Simulation summary

PET-OMat-S (machine-learned potential) run on monoclinic PdTeSe (No. 11), (010)-oriented surface, 9.8-Å-thick slab finished: surface energy per unit area = 0.6 J m-2
PBEsol+DMFT run on CrAg3Se4 (P-43m) finished: largest persistent d-electron local moment in the paramagnet = 1.630 μB, largest instantaneous d-shell magnetic moment = 2.450 μB
r2SCAN run on MgTl2SiTe4 (I-42m), (100) surface, 12.5 Å film finished: computed Eg (direct) = 1.218 eV
PET-OMAD-S (machine-learned potential) run on tetragonal IrRh2Pt (No. 123), (110)-oriented surface, 5.7-Å-thick slab finished: surface energy per unit area = 2.6 J m-2
PBEsol run on Mg2Hf2Ti (I4/mmm) finished: N(E) within ~0.4 eV of EF = 0.749 states/eV per atom
PET-OMat-S (machine-learned potential) run on rhombohedral KPrTe2 (No. 166) finished: mean atomic volume = 39 Å³/atom [lab value: volume = 37.21 Å³/atom (diffraction)]
HSE06 run on monoclinic ordered In0.4Al0.6P (No. 5), (100)-oriented surface, 4.4-Å-thick slab finished: valence band maximum below the vacuum level = 5.1 eV
HSE06 run on monoclinic In4Al3P4As3 (No. 8), Si incorporated on the As sublattice (Si_As) (site 2 of 3), on 1 of 9 sublattice sites (remark: doubtful: it includes the strain energy of another functional's geometry) finished: substitution energy E_sub = 2.0 eV
SevenNet-l3i5 (machine-learned potential) run on tetragonal Zr3Mn2Zn (No. 123), (110)-oriented surface, 4.5-Å-thick slab finished: surface energy per unit area = 1.3 J m-2
r2SCAN+D3(BJ) run on hexagonal CdZn2S3 (No. 186), Al incorporated on the Zn sublattice (Al_Zn) (site 2 of 2), on 1 of 16 sublattice sites (remark: doubtful: the moment doesn't fit the electron count, so bands are partly filled on this k-mesh) finished: cell spin magnetic moment = 0.554 μB, max. atomic spin moment ms = 0.026 μB
EAM (force field) run on orthorhombic Fe6Pt5Ni (No. 71) finished: lowest zone-center optical phonon frequency (negative if imaginary) = 63.87 1/cm
HSEsol run on trigonal PdSn6Bi2 (No. 157), Cd incorporated on the Bi sublattice (Cd_Bi), on 1 of 6 sublattice sites finished: N(E) within ~0.4 eV of EF = 0.374 states/eV per atom